DFT results

SrMnSb2 (Pnma) was studied in DFT (r2SCAN), where its largest site-resolved magnetic moment equals 4.16 μ_B, its saturation magnetisation μ_0M_s equals 0.00 T, its magnitude of the spin polarisation P at the Fermi energy equals 0.0 % and its energy change from FM to the most stable non-FM ordering equals -327 meV per magnetic atom. As measured, SrMnSb2 (Pnma) has an ordered moment of 4 μB (orthorhombic Pnma, single crystal, for Mn, 80 K, single-crystal neutron diffraction).

BaSrFe4O8 (P21) was studied in DFT (r2SCAN), where its largest site-resolved magnetic moment equals 3.50 μ_B, its saturation magnetisation μ_0M_s equals 0.00 T and its energy change from FM to the most stable non-FM ordering equals -431 meV per magnetic atom.

Mn3CuP2 (P-4m2) was studied in DFT (r2SCAN), where its largest site-resolved magnetic moment equals 3.69 μ_B, its saturation magnetisation μ_0M_s equals 0.52 T, its magnitude of the spin polarisation P at the Fermi energy equals 71 % and its energy change from FM to the most stable non-FM ordering equals -227.7 meV per magnetic atom.

ZrFeH4 (Cmc21) was studied in DFT (r2SCAN), where its largest site-resolved magnetic moment equals 1.37 μ_B, its saturation magnetisation μ_0M_s equals 0.51 T, its magnitude of the spin polarisation P at the Fermi energy equals 8 % and its energy change from FM to the most stable non-FM ordering equals 35 meV per magnetic atom.

CrWCl6 (Cm) was studied in DFT (r2SCAN), where its largest site-resolved magnetic moment equals 2.70 μ_B and its saturation magnetisation μ_0M_s equals 0.25 T.

Within hybrid DFT (HSE06), Sr2Fe2O5 (Cmmm) is found to have a largest site-resolved magnetic moment of 3.78 μ_B, a saturation magnetisation μ_0M_s of 0.00 T and an energy change from FM to the most stable non-FM ordering of -291 meV per magnetic atom. In experiments on Sr2Fe2O5 (Pnma), the ordered moment is 4.5 μB (for Fe, 77 K).

Within DFT (r2SCAN), Sc2FeSi2 (C2/m) is found to have a largest site-resolved magnetic moment of 1.90 μ_B, a saturation magnetisation μ_0M_s of 0.00 T, a magnitude of the spin polarisation P at the Fermi energy of 0.0 % and an energy change from FM to the most stable non-FM ordering of -69 meV per magnetic atom.

Sr2BiFeO6 (P21/c) was studied in r2SCANh, where its largest site-resolved magnetic moment equals 3.95 μ_B, its saturation magnetisation μ_0M_s equals 0.00 T and its energy change from FM to the most stable non-FM ordering equals -84 meV per magnetic atom.

Within r2SCAN+U+rVV10, TlMoCl6 (R-3) is found to have a largest site-resolved magnetic moment of 2.10 μ_B, a saturation magnetisation μ_0M_s of 0.00 T and an energy change from FM to the most stable non-FM ordering of -11 meV per magnetic atom.

KMoS2 (P2/c) was studied in DFT (r2SCAN), where its largest site-resolved magnetic moment equals 1.90 μ_B, its saturation magnetisation μ_0M_s equals 0.00 T and its energy change from FM to the most stable non-FM ordering equals -103 meV per magnetic atom.

Within DFT-PBE, Ag2FeO4 (Fddd) is found to have a largest site-resolved magnetic moment of 1.00 μ_B, a saturation magnetisation μ_0M_s of 0.00 T, a magnitude of the spin polarisation P at the Fermi energy of 0.0 % and an energy change from FM to the most stable non-FM ordering of -29 meV per magnetic atom.

Li5GdBi3 (R-3m) was studied in DFT-PBE, where its largest site-resolved magnetic moment equals 6.94 μ_B, its saturation magnetisation μ_0M_s equals 0.38 T, its magnitude of the spin polarisation P at the Fermi energy equals 2 % and its energy change from FM to the most stable non-FM ordering equals 1 meV per magnetic atom.